{"compound": "scandium hafnium titanium nitride (Sc6Hf3TiN8)", "space_group": "No. 8", "method": "MACE-MPA-0 (machine-learned potential)", "mean atomic volume [A^3/atom]": 12.8}
{"compound": "Nb-Cu-Pb compound Nb12CuPb3", "space_group": "No. 202", "method": "HSE06", "mean atomic volume [A^3/atom]": 18.4}
{"compound": "TaI3Br", "space_group": "No. 12", "method": "HSE06+D3", "mean atomic volume [A^3/atom]": 36.3}
{"compound": "CV2", "space_group": "No. 60", "method": "r2SCAN+D3(BJ)", "mean atomic volume [A^3/atom]": 10.6, "observed": "volume = 10.99 Å³/atom (diffraction)"}
{"compound": "anatase TiO2", "space_group": "No. 141", "method": "r2SCAN", "mean atomic volume [A^3/atom]": 11.5, "observed": "volume = 12.01 Å³/atom (diffraction)"}
{"compound": "Y-Pd-In compound Y5Pd4In", "space_group": "No. 123", "method": "PET-OMAD-S (machine-learned potential)", "mean atomic volume [A^3/atom]": 21.7}
{"compound": "Mg2Pb3GeSn2Se8", "space_group": "No. 12", "method": "PET-OMat-S (machine-learned potential)", "mean atomic volume [A^3/atom]": 26.5}
{"compound": "Ba3CuIn", "space_group": "C2/m", "method": "PET-OMAD-S (machine-learned potential)", "mean atomic volume [A^3/atom]": 39.4}